Simulation summary

At the BLYP level, Pd<sub>2</sub>Sn<sub>3</sub> [P6<sub>3</sub>/mmc] (-4.5% biaxial strain in the (10-10) plane, other dimensions held) shows a density of states within about 0.2 eV of the Fermi level of 0.293 states/eV per atom.
According to r2SCAN, Mg<sub>3</sub>SiO [Imma] has a density of states within about 0.2 eV of the Fermi level of 0.027 states/eV per atom.
According to LDA+U, CuAlOTe [P4/nmm] has a density of states within about 0.2 eV of the Fermi level of 0.384 states/eV per atom.
According to PBEsol, FePdPtAu<sub>5</sub> [Pmm2] (remark: not the ground state) has a density of states within about 0.2 eV of the Fermi level of 0.834 states/eV per atom, a spin polarisation near the Fermi level of -57.97 %, a shear modulus (Hill average) of 30.03 GPa, a Young's modulus (Hill average) of 85.55 GPa, a largest spin moment on one atom of 3.198 μB and a Poisson's ratio (Hill average) of 0.424.
At the r2SCAN+rVV10 level, LaCoSn<sub>6</sub> [P4/mmm] (at 1.5 GPa) shows a density of states within about 0.2 eV of the Fermi level of 0.791 states/eV per atom.
At the vdW-DF-cx level, ZrTa<sub>3</sub>C<sub>4</sub> [C2/m] (-1.6% uniaxial strain along [100]) shows a density of states within about 0.2 eV of the Fermi level of 0.299 states/eV per atom.
According to PBEsol, Zr<sub>3</sub>AlN [Cmcm] (+3% uniaxial strain along [010], other dimensions held) has a density of states within about 0.2 eV of the Fermi level of 0.639 states/eV per atom, an energy relative to the unstrained cell of 9.292 meV/atom and a uniaxial stress, positive in tension of 5.709 GPa.
At the PBEsol+SOC level, Pt<sub>2</sub>AgCu<sub>3</sub> [P4/mmm] shows a density of states within about 0.2 eV of the Fermi level of 0.565 states/eV per atom.
At the r2SCAN+rVV10 level, Pb2MgZnS4 [Pmmm] shows a density of states within about 0.2 eV of the Fermi level of 0.114 states/eV per atom.
At the HSE06 level, Pd<sub>2</sub>Al<sub>3</sub> [P6<sub>3</sub>/mmc] shows a density of states within about 0.2 eV of the Fermi level of 0.296 states/eV per atom.
According to r2SCAN, Pt<sub>2</sub>RhCoAl<sub>4</sub> [Cmmm] has a density of states within about 0.2 eV of the Fermi level of 0.286 states/eV per atom.
According to optB86b-vdW, YLuAu<sub>6</sub> [Pmm2] (+1.5% uniaxial strain along [001]) has a density of states within about 0.2 eV of the Fermi level of 0.327 states/eV per atom.
According to r2SCAN+rVV10, Hf2VS6 [R-3] (at 3 GPa) (remark: doubtful) has a density of states within about 0.2 eV of the Fermi level of 0.361 states/eV per atom.
At the PBEsol level, CeNi3B2 [P6/mmm] shows a density of states within about 0.2 eV of the Fermi level of 1.382 states/eV per atom.
According to HSE06, A15 Ta<sub>3</sub>Sn (at 2 GPa) has a density of states within about 0.2 eV of the Fermi level of 0.713 states/eV per atom.
At the AM05 level, CsCl-type CuZr shows a density of states within about 0.2 eV of the Fermi level of 1.402 states/eV per atom and a mean Fermi velocity of 2.953 10⁵ m/s.
According to r2SCAN+SOC, NbTa<sub>4</sub>PtAl<sub>2</sub> [Pm] (on the lattice of NbMo4PtAl2) has a density of states within about 0.2 eV of the Fermi level of 0.474 states/eV per atom.
According to LDA, Pt2Mo-type VNi<sub>2</sub> (+3.6% biaxial strain in the (001) plane) has a density of states within about 0.2 eV of the Fermi level of 0.965 states/eV per atom and a mean Fermi velocity of 3.212 10⁵ m/s.
According to LAK, IrNiSi<sub>4</sub> [R-3m] (+1.6% uniaxial strain along [0001]) has a density of states within about 0.2 eV of the Fermi level of 0.182 states/eV per atom.
At the r2SCAN+rVV10 level, PbSnZnSe<sub>3</sub> [I4mm] (at 4 GPa) (remark: doubtful: the average over energy may be far from the value at the Fermi level itself, and can even change the other way) shows a density of states within about 0.2 eV of the Fermi level of 0.103 states/eV per atom.
According to HISS, La2Mg6SiGe [Amm2] has a density of states within about 0.2 eV of the Fermi level of 0.360 states/eV per atom.
According to BEEF-vdW, RhNiAgAl<sub>3</sub> [Amm2] has a density of states within about 0.2 eV of the Fermi level of 0.372 states/eV per atom.
According to r2SCAN+SOC, TaB [Pnma] has a density of states within about 0.2 eV of the Fermi level of 0.168 states/eV per atom.
At the r2SCAN level, WPd<sub>7</sub> [I4/mmm] shows a density of states within about 0.2 eV of the Fermi level of 0.697 states/eV per atom.
At the LDA level, MnO<sub>2</sub> [Pnnm] shows a density of states within about 0.2 eV of the Fermi level of 0.251 states/eV per atom and a largest spin moment on one atom of 2.572 μB. Experimentally, MnO2 (rutile, P42/mnm) has an ordered moment of 2.34 μB (for Mn, neutron scattering).
At the PBEsol level, Ni<sub>2</sub>C [P4<sub>2</sub>/mnm] (on the lattice of Ni2N) shows a density of states within about 0.2 eV of the Fermi level of 0.330 states/eV per atom.
According to HSE12, SnMo<sub>2</sub>S<sub>3</sub>Se<sub>3</sub> [P3m1] has a density of states within about 0.2 eV of the Fermi level of 0.061 states/eV per atom.
At the r2SCAN-L level, YbCuGe [P6<sub>3</sub>/mmc] shows a density of states within about 0.2 eV of the Fermi level of 0.472 states/eV per atom.
According to LDA, CaV<sub>2</sub>O<sub>6</sub> [P4/mmm] has a density of states within about 0.2 eV of the Fermi level of 0.143 states/eV per atom.
According to HSE06, PbPd<sub>6</sub>Bi [P4/mmm] (remark: doubtful: the k-mesh, or the interpolation on it, may be too coarse) has a density of states within about 0.2 eV of the Fermi level of 0.253 states/eV per atom.
At the r2SCAN level, Sr<sub>2</sub>Cu<sub>3</sub>GaSn<sub>4</sub> [P-4m2] (remark: doubtful) shows a density of states within about 0.2 eV of the Fermi level of 0.364 states/eV per atom.
At the r2SCAN level, Ru<sub>3</sub>Ir<sub>2</sub>Ni<sub>2</sub> [R-3m] shows a density of states within about 0.2 eV of the Fermi level of 1.209 states/eV per atom.